First-principles data

When BaNiPtAl5 (Imm2) is calculated with DFT (r2SCAN), the volume per atom is 19.2 A^3/atom.

When YMg2Sn3 (Cmmm) is calculated with DFT (r2SCAN), the volume per atom is 24.2 A^3/atom.

We ran r²SCAN+rVV10 on BaLaCuS3 (Pnma) and found that its volume per atom is 26.0 A^3/atom.

We ran r²SCAN+rVV10 on C11H10CdN2O5 (P-1) and found that its volume per atom is 9.7 A^3/atom.

We ran DFT (r2SCAN) on HfPdPtAu (I-4m2) and found that its volume per atom is 16.6 A^3/atom.

When BaCa3Rh (P1) is calculated with DFT (r2SCAN), the volume per atom is 37.8 A^3/atom.

We ran r²SCAN+rVV10 on hexagonal antiperovskite LiBa3N and found that its volume per atom is 40.0 A^3/atom.

When SrCaCu4 (Immm) is calculated with DFT (r2SCAN), the volume per atom is 20.7 A^3/atom.

We ran DFT (r2SCAN) on SrBiO3 (R-3c) and found that its volume per atom is 15.6 A^3/atom. Experiment gives SrBiO3 (P21/c) a volume of 15.38 Å³/atom (diffraction).

We ran DFT (r2SCAN) on Ce2Th3PuP6 (C2/m) and found that its volume per atom is 25.4 A^3/atom.

We ran DFT (r2SCAN) on La8Ge5Se (I-4) and found that its volume per atom is 29.2 A^3/atom.

We ran DFT (r2SCAN) on Y2Co2In (C2/c) and found that its volume per atom is 20.4 A^3/atom.